Calculations on tetragonal Cr4AlSi (P4/mmm) with r2SCAN yield a calculated band gap of 0.00 eV. With r2SCAN, we obtain for Fe (Cmcm) a calculated band gap of 0.00 eV. In experiments on Fe (Im-3m), the band gap is 0 eV (a metal, no gap). With HSE06, we obtain for monoclinic LiLa(CN2)2 (P2_1/m) a calculated band gap of 4.27 eV. Calculations on triclinic BaRuF6 (P-1) with r2SCAN yield a calculated band gap of 0.56 eV. Calculations on Ag2Mn3Br8 (R-3m) with HSE06 yield a calculated band gap of 3.68 eV. Calculations on tetragonal Ba2LaB18 (P4/mmm) with r2SCAN yield a calculated band gap of 0.00 eV. Calculations on orthorhombic HgCl2·H2O (Cmc2_1) with HSE06 yield a calculated band gap of 3.12 eV. Calculations on triclinic BaAg2SnSe3S (P1) with HSE06 yield a calculated band gap of 0.98 eV.